zinc-blende ZnSe (F-43m) was studied in r2SCAN0, where its TO phonon at Γ equals 208 cm⁻¹. Experimentally, it has a zone-centre TO phonon of 206 cm⁻¹ (zincblende, 300 K). Within PET-OMATPES (a learned potential that was trained on r2SCAN), at its own relaxed structure and not DFT's, LaIr3 (R-3m) is found to have a formation energy of -0.6 eV per atom. Within rev-vdW-DF2, D022 niobium trialuminide is found to have a formation energy of -0.4 eV per atom. MgCu2-type ZrZn2 was studied in vdW-DF3-opt2, where its longitudinal speed of sound equals 5.08 km/s, its transverse speed of sound equals 2.85 km/s and its Debye temperature equals 371 K. In the lab, ZrZn2 (Fd-3m) shows a Debye temperature of 327 K (cubic Laves phase, MgCu2 type, polycrystal, calorimetric, at 0 K, zero field). Within revPBE+D3, δ-NbNi3 is found to have a formation energy of -0.3 eV per atom. Experimentally, it has a formation enthalpy of -130 kJ/mol (give or take 0.049, by calorimetry). Within optB88-vdW, Zn2GeO4 (zinc orthogermanate) (R-3) is found to have a formation energy of -1.7 eV per atom. thiospinel CuRh2S4 was studied in OFR2, where its lattice constant a equals 9.767 Å. In experiments on it, a = 9.79 Å (spinel). full-Heusler Ru2VSi was studied in r2SCAN+rVV10, where its formation energy equals -0.6 eV per atom.